First-principles data

HSE06@PBE predicts that a sulfur-on-tellurium substitution (site 3 of 3) in a sheet of ordered Sb$_2$Se$_{1.5}$Te$_{1.5}$ (1/6 substitution) has a calculated largest gap near E$_F$ of 0.820 eV and a calculated E$_{gap}$ (HOMO-LUMO) of 0.820 eV.

GGA-PBEsol gives Sb substituting for Si (site 3 of 3) in Ge5Si3 in Cm (1 in 12) a calculated largest gap near E$_F$ of 0.409 eV and a calculated E$_{gap}$ (HOMO-LUMO) of 0.000 eV.

r²SCAN predicts that In substituting for Sn in a sheet of SnO2 (25% In) has a calculated largest gap near E$_F$ of 3.145 eV and a calculated E$_{gap}$ (HOMO-LUMO) of 0.000 eV.

r²SCAN predicts that In$_2$GaB$_3$N$_3$P$_3$ in P31m has a calculated largest gap near E$_F$ of 0.285 eV and a calculated E$_{gap}$ (HOMO-LUMO) of 0.285 eV.

vdW-DF gives Zn substituting for Tl in Tl3SbTe3 in R3m (8.33% Zn) a calculated largest gap near E$_F$ of 0.558 eV and a calculated E$_{gap}$ (HOMO-LUMO) of 0.000 eV.

PBE+D3(BJ) gives SiSe$_2$ (silicon diselenide) in C2/c a calculated largest gap near E$_F$ of 1.467 eV and a calculated E$_{gap}$ (HOMO-LUMO) of 1.467 eV. Measurements on SiSe2 (phase not stated) find a band gap of 2.4 eV.

GGA-PBEsol gives CsReO$_4$ (cesium perrhenate) in Fddd a calculated largest gap near E$_F$ of 4.162 eV and a calculated E$_{gap}$ (HOMO-LUMO) of 4.162 eV.

GFN1-xTB (tight binding) predicts that WSSe in P$\bar{6}$m2 has a calculated largest gap near E$_F$ of 0.963 eV and a calculated E$_{gap}$ (HOMO-LUMO) of 0.963 eV. In experiments on WSSe (P3m1), the optical gap is 1.9 eV (film, 1 layer, 0 K, photoluminescence).

PBE0@PBE gives neutral hydrogen at an interstitial site in Si$_2$CO$_6$ in C2 (36-site supercell) (remark: doubtful) a calculated largest gap near E$_F$ of 4.447 eV.

GGA-PBE predicts that a tantalum-on-zirconium substitution in Pb$_2$ZrTiO$_6$ (PZT 50/50) in I4mm (1/4 substitution) has a calculated largest gap near E$_F$ of 2.047 eV and a calculated E$_{gap}$ (HOMO-LUMO) of 0.000 eV.

rev-vdW-DF2 gives a neutral Ge vacancy (site 3 of 4) in SnGe4STe4 in Cm (30-atom cell) a calculated largest gap near E$_F$ of 0.733 eV and a calculated E$_{gap}$ (HOMO-LUMO) of 0.000 eV.

rev-vdW-DF2 gives a neutral germanium vacancy in Ge$_3$N$_4$ (germanium nitride) in I$\bar{4}$3d (28-site supercell) a calculated largest gap near E$_F$ of 1.026 eV and a calculated E$_{gap}$ (HOMO-LUMO) of 0.000 eV.